Computed values

compound, symmetry, system, observed, functional, remark, result
CsNa2BN2, I4/mmm, -, -, DFT-PBEsol, -, K0 44 GPa
Hg3Mg3S5Te, P3m1, -, -, r2SCAN0, -, calculated Eg (direct) 0.964 eV
Y2PdGe, Amm2, -, -, DFT-PBEsol, without LO-TO splitting, highest-frequency Γ mode without LO–TO splitting 197 1/cm
RaSr2Se3, P-3m1, -, -, DFT-r2SCAN, -, direction-averaged hole mass mh (harmonic mean) 0.560 m0
Ba2SrMgO, P4/mmm, -, -, DFT-HSE06, -, calculated Eg 0.00 eV
CaSnO2S, P4mm, -, -, SevenNet-l3i5 (machine-learned potential), -, E_f -1.84 eV/atom
MgNb2O6, Pbcn, -, "formation enthalpy -2576 kJ/mol (powder, DSC heat of reaction of MgO with Nb2O5)", DFT-r2SCAN, -, E_f -2.99 eV/atom
BaCuAl3, I4mm, -, -, DFT-r2SCAN, -, crystallographic density Dx 4.255 g/cc; average nearest-neighbor distance 2.756 Å; a-axis length 4.406 Å; lattice parameter c 11.33 Å; average distance from the Al site to its first coordination shell 2.594 Å
Ti3NbPdPt, I4/mmm, -, -, DFT-PBEsol, -, electronic density of states near the Fermi level (within about 0.4 eV) 1.151 states/eV per atom; ω_max(Γ) of the simulation cell 280.2 1/cm
RuPt2AgAl2, P-4m2, -, -, DFT-PBEsol, -, electronic density of states near the Fermi level (within about 0.2 eV) 0.701 states/eV per atom; VRH shear modulus G 26.03 GPa; VRH-averaged elastic modulus E 74.04 GPa; stiffness matrix element C11 178.1 GPa; stiffness matrix element C12 146.0 GPa; stiffness matrix element C13 147.2 GPa
stannite Cu2ZnGeSe4, I-42m, +3.6% shear strain between [001] and [100], "unstrained Cu2ZnGeSe4 (I-4): band gap 1.38 eV (powder, diffuse reflectance)", CAM-B3LYP, -, calculated Eg (direct) 3.355 eV; ΔE vs. the undeformed cell 4.036 meV per atom; shear stress component 1.608 GPa
VRh, Cmcm, -, -, DFT-HSE06, -, Debye temperature derived from elastic moduli 512.4 K
TaSiGe, P3212, -, -, BEEF-vdW, -, electronic density of states near the Fermi level (within about 0.2 eV) 0.360 states/eV per atom
hcp In, -, -, In (I4/mmm): volume 26.02 Å³/atom (diffraction), DFT-r2SCAN, -, V/N 26.5 Å^3/atom
Pb5Ge4Si3, P3m1, on the lattice of Sn5Ge4Si3, -, DFT-PBEsol, -, electronic density of states near the Fermi level (within about 0.4 eV) 0.301 states/eV per atom
MgLaCuZn, F-43m, with the lattice vectors of MgScCuZn, -, DFT-r2SCAN, -, average nearest-neighbor distance 2.787 Å; avg. NN distance at the La site (8 neighbors) 2.787 Å
MgGa2Se3Te, P1, -, -, DFT (LDA), -, V/N 25.7 Å^3/atom
monoclinic HfO2, P21/c, -, "smallest direct gap 5.61 eV (monoclinic, powder, 300 K, diffuse reflectance)", HLE17, -, calculated Eg (direct) 4.391 eV
K2CaI3Br, Cm, -, -, MN15-L, -, calculated Eg 3.92 eV
InGa4As2Sb3, Imm2, +1% biaxial strain parallel to (001), -, DFT-r2SCAN, -, V/N 27.8 Å^3/atom
Zn2SSe, P-4m2, -, -, DD-RSH-CAM, -, calculated Eg 3.42 eV
CsPdBr3, C2/m, -, -, DFT-PBEsol, doubtful, CBM effective mass 2.37 m0
Fe3Ni2, C2/m, -, -, EAM (force field), -, V/N 11.6 Å^3/atom
MnRh2Al3, P4/mmm, "+3% equibiaxial strain in (110), other strain components zero", -, DFT-HSE06, -, min. optical phonon freq. at Γ (imag. as negative) 89.71 1/cm